Simulation summary

Crystal; Symmetry; System; Theory; V/N [Å^3/atom]; experiment
Sn4NiPd; No. 123; 4 GPa; HSEsol; 20.0; -
Pt; Fm-3m; +2% uniaxial strain along [111]; MEAM (force field); 15.1; unstrained Pt (Fm-3m): volume 15.09 Å³/atom (diffraction)